1. bixbyite indium(III) oxide [#206]: HSE06@PBE calculated band gap 2.50 eV; vs lab value: band gap 2.8 eV (cubic)
2. B1 lead telluride: DFT-PBEsol atomic volume 33.2 Å3/atom; vs lab value: volume 33.60 Å³/atom (diffraction)
3. ordered ZrSe1.5Te0.5 [#8], -1% (100) biaxial strain: DFT (LDA) energy relative to the unstrained structure 1.977 meV/atom, ⟨σ∥⟩ (tension positive) -1.205 GPa
4. inverse perovskite Ba3PbO, -2.4% biaxial strain parallel to (001), zero out-of-plane strain: B3LYP calculated lowest direct band-gap energy E_dir 0.454 eV
5. Mo2 Se8 Ta1 W1 [#187]: DFT-PBEsol calculated band gap 0.00 eV
6. C4 Ta3 V1 [#221], lattice fixed to that of Hf3VC4: rev-vdW-DF2 (remark: doubtful) maximum local spin moment 0.328 μ_B
7. Cu2Al2SSe3 [C2]: DFT-PBE calculated band gap 1.02 eV
8. Ag1 Cl6 Cs2 Ga1 [#164], +2.4% [0001] uniaxial strain: DFT-PBE atomic volume 32.7 Å3/atom
9. ordered Sc0.5Ga0.5N [#12]: PET-OMat-S (machine-learned potential) formation energy -0.96 eV atom⁻¹
10. molybdenum(VI) oxide (MoO3), 2D sheet, in-plane uniaxial ε = +1%, ⊥ shortest lattice translation, other dimensions kept constant: DFT-PBE ionization potential 8.57 eV
11. ordered HfSe1.5Te0.5 [#156]: PBE+D3(BJ) density 7.905 g/cm^3, mean nearest-neighbour (NN) spacing 2.698 Å, unit-cell edge length a 3.742 Å, c 12.50 Å, average of the 6 shortest interatomic distances from the Hf site 2.718 Å
12. Al2 Nb1 Ru4 Ti1 [#166], +1% (0001) biaxial strain: DFT (LDA) calculated band gap 0.00 eV
13. B3 In1 P4 [#215]: AM05 B0 122 GPa
14. Hf1 Pt1 Si1 [#216]: DFT-PBEsol formation energy -1.05 eV atom⁻¹
15. Be1 O2 Zn1 [#156], +0.75% (0001) biaxial strain: DFT-PBE atomic volume 9.7 Å3/atom
16. Cd1 Mg1 O3 Sn1 [#156]: PW91 (remark: doubtful: the gap is so narrow that the bands may be inverted) effective mass of electrons 0.35 m_0
17. C1 Co3 Fe3 Ga2 [#99], 1.5 GPa: DFT-PBE atomic volume 11.1 Å3/atom
18. ordered MoS1.5Se0.5 [#11], uniaxial [010] strain of +1.5%, laterally clamped: GFN1-xTB (tight binding) (remark: doubtful: it relaxed to a cell whose proportions differ from the given one's by over 8%) hole effective mass (harmonic mean over directions) 1.078 m_0, energy relative to the unstrained structure 1.754 meV/atom, uniaxial stress σ (positive in tension) 2.000 GPa
19. ordered RbCl0.5Br0.5 [#123], -1.5% (001) biaxial strain: DFT-PBEsol atomic volume 31.0 Å3/atom
20. Ca1 F4 Pb1 [#166]: HSE06@PBE calculated band gap 5.85 eV
21. Al1 Ba2 Os1 Se6 [#225]: MACE-MPA-0 (machine-learned potential) lowest ω_opt(Γ) (< 0 if imaginary) -95.66 cm⁻¹
22. 2H-tungsten diselenide, +2.4% (0001) biaxial strain: GW (G0W0@PBE) calculated band gap 1.20 eV; vs lab value: unstrained WSe2 (P63/mmc): band gap 1.2 eV (indirect)
23. ordered Ge0.75Si0.25O2 [#12], +1.5% [100] uniaxial strain: PET-OMat-S+D3(BJ) (machine-learned potential) energy relative to the unstrained structure 1.195 meV/atom, uniaxial stress σ (positive in tension) 2.841 GPa
24. fct CoPt, 4.5 GPa: DFT-r2SCAN net magnetization 1.21 μB per atom; vs lab value: CoPt (P4/mmm) at ambient pressure: net moment 1.2 μB/atom
25. Br1 Cl2 P3 Zn6 [#157]: r2SCAN+D3(BJ) atomic volume 22.4 Å3/atom
26. B1 tantalum carbide: DFT-r2SCAN (remark: without LO-TO splitting) ω_max(Γ) 534 cm⁻¹
27. K1 La1 O6 Sn2 [#123], +3% (001) biaxial strain: DFT-PBEsol energy relative to the unstrained structure 21.43 meV/atom, ⟨σ∥⟩ (tension positive) 8.357 GPa
28. Ge1 S1 Se1, 2D sheet: DFT-HSE06 (remark: doubtful) ionization potential 6.01 eV
29. Se [Pmma]: DFT-PBEsol density 5.946 g/cm^3, mean nearest-neighbour (NN) spacing 2.652 Å, unit-cell edge length a 7.888 Å, lattice parameter b 2.769 Å, c 4.039 Å, average of the 6 shortest interatomic distances from the Se site 2.808 Å; vs lab value: Se (hexagonal chains, P3121): density 4.81 g/cm³ (298 K)
30. CuAl3 [P4/mmm]: DFT-r2SCAN B0 106 GPa
31. Al2 Ni9 Pd1 [#123], -3% biaxial strain parallel to (001), zero out-of-plane strain: DFT-PBE (remark: doubtful) net magnetization 0.21 μB per atom
32. Ge3 Hf1 O8 [#115], 12 GPa: HSE06@PBE calculated band gap 4.46 eV